Calculated properties

| compound | symmetry | case | method | remark | result | experimental value |
|---|---|---|---|---|---|---|
| thortveitite (scandium disilicate) | C2/m | ε_biax = -1.5% in the (100) plane | r²SCAN | - | maximum first-shell bond length around oxygen 1.625 angstrom; out-of-plane strain normal to (100) 1.236 % | - |
| anti-Ruddlesden–Popper Ca₄Bi₂O | - | - | r²SCAN | - | volume 26 A^3/atom | - |
| CrWPt₁₀ | I4/mmm | - | r²SCAN | - | E_f -0.1 eV/atom | - |
| cesium strontium fluoride | R3c | in the unit cell of CsBaF₃ | PBEsol | - | one-third of the trace of the high-frequency dielectric tensor 2.150; zero-frequency electronic refractive index (directional average) 1.466; signed birefringence (nε − nω) 0.002 | - |
| Na₅CuO₄ | C2/m | - | r²SCAN-L | - | calculated smallest valence-to-conduction band gap at the same k-point 0.926 eV | - |
| RaPbSO₆ | P312 | - | LDA | - | one-third of the trace of the high-frequency dielectric tensor 4.220; zero-frequency electronic refractive index (directional average) 2.054 | - |
| trigonal selenium | - | -0.75% [1-100] uniaxial strain | r²SCAN+rVV10 | doubtful: it relaxed to a cell whose proportions differ from the given one's by over 8% | volume 27 A^3/atom | unstrained Se (P3121): volume = 27.26 Å³/atom (diffraction) |
| CsMg₂Cd₂As₃ | P4mm | - | PBEsol | doubtful | ε(0) 19 | - |
| In₂Al₅As₄Bi₃ | R3m | -0.8% [1-100] uniaxial strain | MACE-MPA-0 (machine-learned potential) | - | strain energy 0.253 meV per atom; uniaxial tensile stress (negative in compression) -0.353 GPa | - |
| yttrium orthoaluminate | R-3c | - | PBEsol | - | lowest Γ-point phonon frequency excluding acoustic modes (imaginary reported as negative) 12.33 cm-1 | - |
| KNaMg₂As₂ | P4mm | - | LDA | doubtful | harmonic average of the effective mass of holes over crystal directions 0.300 m0 | - |
| Nb₂RuMo₂ | I4/mmm | - | PET-OMat-S (machine-learned potential) | - | volume 16 A^3/atom | - |
| La₂PtGa | P4/mmm | - | PBEsol | doubtful | density of electronic states g(E) within roughly 0.2 eV on either side of the Fermi level 0.611 states/eV per atom | - |
| Ti₄TaCu₃ | P4/mmm | - | PBEsol | - | mass density 7.982 g/cm³; mean nearest-neighbour distance 2.689 angstrom; lattice constant a 2.745 angstrom; c-axis lattice parameter 15.54 angstrom; mean bond length between the Ta site and its 8 nearest neighbours 2.846 angstrom | - |
| AgTeF₆ | Fm-3m | - | r²SCAN | - | E_f -1.9 eV/atom | - |
| Fr₂Ga₂P₂O | C2/m | - | r²SCAN+D3(BJ)-ATM | - | volume 26 A^3/atom | - |